{"formula": "Mn2FeNi", "sg": "P4/mmm", "case": "(110) surface, 4.0 Å film", "xc": "GGA-PBEsol", "magnetic moment [μB per atom]": 2.73}
{"formula": "C38-type MnAlGe", "xc": "GGA-PBEsol", "magnetic moment [μB per atom]": 0.58, "measured": "saturation moment per atom = 0.567 μB (Cu2Sb type)"}
{"formula": "OsCrSb₃As", "sg": "Pm, no. 6", "xc": "GGA-PBEsol", "magnetic moment [μB per atom]": 0.33}
{"formula": "VF₃", "sg": "R3̄c, no. 167", "xc": "rSCAN", "magnetic moment [μB per atom]": 0.50}
{"formula": "Nb", "case": "(001) film, about 12 Å thick, with Fe for the outermost Nb", "xc": "r2SCAN+rVV10", "remark": "doubtful", "magnetic moment [μB per atom]": 0.64}
{"formula": "FeCoNi₂(110) surface", "sg": "P4mm, no. 99", "case": "6.9 Å thick layer", "xc": "GGA-PBEsol", "magnetic moment [μB per atom]": 1.43}
{"formula": "HfNbV₂O₈", "sg": "Pmmm, no. 47", "xc": "PBE+U", "magnetic moment [μB per atom]": 0.25}
{"formula": "CoFe(110) surface", "sg": "Pm3̄m, no. 221", "case": "11.7 Å thick layer", "xc": "LDA", "magnetic moment [μB per atom]": 2.14}
{"formula": "CrTaO₄", "sg": "Cmmm, no. 65", "xc": "GGA-PBEsol", "magnetic moment [μB per atom]": 0.50}
{"formula": "NiCu(112̄0) surface", "sg": "P6̄m2, no. 187", "case": "8.6 Å thick layer", "xc": "optB86b-vdW", "magnetic moment [μB per atom]": 0.13}
{"formula": "EuAl₄", "sg": "I4/mmm, no. 139", "xc": "GGA-PBE", "magnetic moment [μB per atom]": 1.39, "measured": "saturation moment per atom = 1.36 μB (tetragonal BaAl4-type, single crystal, in a saturating field, 2 K, magnetisation versus field)"}
{"formula": "CuAl2O4", "sg": "Fd-3m", "xc": "LDA", "magnetic moment [μB per atom]": 0.14}